nickeline (NiAs) (P63/mmc) | DFT-r2SCAN (remark: without LO-TO splitting) | highest phonon wavenumber at q = 0 (without LO–TO splitting) 283 cm-1
YBO3 (No. 221) | DFT-PBEsol (remark: without LO-TO splitting) | highest phonon wavenumber at q = 0 (without LO–TO splitting) 607 cm-1
NaAgO (No. 123) | SevenNet-0 (machine-learned potential) (remark: without LO-TO splitting) | highest phonon wavenumber at q = 0 (without LO–TO splitting) 527 cm-1
K4CdP2 (R-3m), -0.8% uniaxial strain along [11-20] | DFT-r2SCAN (remark: without LO-TO splitting) | highest phonon wavenumber at q = 0 (without LO–TO splitting) 345 cm-1; vs experiment: unstrained K4CdP2 (R-3m): highest zone-centre phonon 355 cm⁻¹ (powder, far-infrared absorption)
HgCd4Te5 (No. 160) | DFT-PBEsol (remark: without LO-TO splitting) | highest phonon wavenumber at q = 0 (without LO–TO splitting) 161 cm-1
TaYCa2F12 (No. 21) | PET-MAD-S 1.6 (machine-learned potential) (remark: without LO-TO splitting) | highest phonon wavenumber at q = 0 (without LO–TO splitting) 648 cm-1
CaF2 (Fm-3m), -3% biaxial strain in the (001) plane, other dimensions held | DFT-PBEsol (remark: without LO-TO splitting) | highest phonon wavenumber at q = 0 (without LO–TO splitting) 364 cm-1; vs experiment: unstrained CaF2 (fluorite, Fm-3m): highest zone-centre phonon 320 cm⁻¹ (Raman spectroscopy)
ZnHgSe2 (No. 160) | AM05 (remark: without LO-TO splitting) | highest phonon wavenumber at q = 0 (without LO–TO splitting) 224 cm-1
Bi2SnMg (No. 160) | PET-OMat-S (machine-learned potential) (remark: without LO-TO splitting) | highest phonon wavenumber at q = 0 (without LO–TO splitting) 196 cm-1
ZnCdMg6Se8 (No. 12) | MACE-MPA-0 (machine-learned potential) (remark: without LO-TO splitting) | highest phonon wavenumber at q = 0 (without LO–TO splitting) 284 cm-1
TaN (No. 194) | DFT-PBE (remark: without LO-TO splitting) | highest phonon wavenumber at q = 0 (without LO–TO splitting) 650 cm-1
SnSi3Ge4 (No. 38), -3% (001) biaxial strain, out-of-plane dimension fixed | CHGNet 0.3.0 (machine-learned potential) (remark: without LO-TO splitting) | highest phonon wavenumber at q = 0 (without LO–TO splitting) 322 cm-1
AlSb (No. 59), +1.6% (100) biaxial strain, out-of-plane dimension fixed | SevenNet-0 (machine-learned potential) (remark: doubtful; without LO-TO splitting) | highest phonon wavenumber at q = 0 (without LO–TO splitting) 111 cm-1; vs experiment: unstrained AlSb (F-43m): highest zone-centre phonon 319 cm⁻¹ (infrared reststrahlen reflectivity)
antifluorite Rb2S (No. 225), (001) biaxial strain, ε = -3% | DFT-PBE (remark: without LO-TO splitting) | highest phonon wavenumber at q = 0 (without LO–TO splitting) 152 cm-1
ZnMg2S3 (No. 164) | SevenNet-0 (machine-learned potential) (remark: without LO-TO splitting) | highest phonon wavenumber at q = 0 (without LO–TO splitting) 315 cm-1
hexagonal close-packed Y | MACE-MPA-0 (machine-learned potential) (remark: without LO-TO splitting) | highest phonon wavenumber at q = 0 (without LO–TO splitting) 105 cm-1
GaIn3Se4 (No. 156) | PET-OMAD-S+D3(BJ) (machine-learned potential) (remark: without LO-TO splitting) | highest phonon wavenumber at q = 0 (without LO–TO splitting) 261 cm-1
rhombohedral perovskite CsGeCl3, +1.5% (0001) biaxial strain, out-of-plane dimension fixed | DFT-PBE (remark: without LO-TO splitting) | highest phonon wavenumber at q = 0 (without LO–TO splitting) 235 cm-1; vs experiment: unstrained CsGeCl3 (R3m): highest zone-centre phonon 237 cm⁻¹ (powder, unpolarised Raman)
SnMgO3 (No. 148), in the unit cell of MgTiO3 | rigid-ion Morse (force field) (remark: without LO-TO splitting) | highest phonon wavenumber at q = 0 (without LO–TO splitting) 823 cm-1
zinc-blende BP (No. 216) | PBEsol+D3 (remark: without LO-TO splitting) | highest phonon wavenumber at q = 0 (without LO–TO splitting) 835 cm-1; vs experiment: highest zone-centre phonon 794 cm⁻¹ (zinc blende, 300 K, Raman scattering)
hexagonal CrSi2, +2.4% uniaxial strain parallel to [0001] | DFT-r2SCAN (remark: without LO-TO splitting) | highest phonon wavenumber at q = 0 (without LO–TO splitting) 476 cm-1; vs experiment: unstrained CrSi2 (P6422): highest zone-centre phonon 456 cm⁻¹ (single crystal, 295 K, circularly polarised Raman)
4H-ZnS (No. 186), (0001) biaxial strain, ε = -1.5% | PBE+D3(BJ) (remark: without LO-TO splitting) | highest phonon wavenumber at q = 0 (without LO–TO splitting) 358 cm-1; vs experiment: unstrained ZnS (F-43m): highest zone-centre phonon 278 cm⁻¹ (at 16 K, by Raman scattering)
GeC (No. 156), (0001) biaxial strain, ε = -4.5% | DFT-PBEsol (remark: without LO-TO splitting) | highest phonon wavenumber at q = 0 (without LO–TO splitting) 814 cm-1
Si3H (No. 164), (0001) biaxial strain, ε = +1% | DFT (LDA) (remark: without LO-TO splitting) | highest phonon wavenumber at q = 0 (without LO–TO splitting) 2163 cm-1